Calculated properties

CsCd4P3 (R-3m) | DFT (LDA) | mean atomic volume: 24.5 A^3/atom
wurtzite zinc(II) sulfide | DFT-PBEsol | mean atomic volume: 19.2 A^3/atom [measured: volume 19.81 Å³/atom (diffraction)]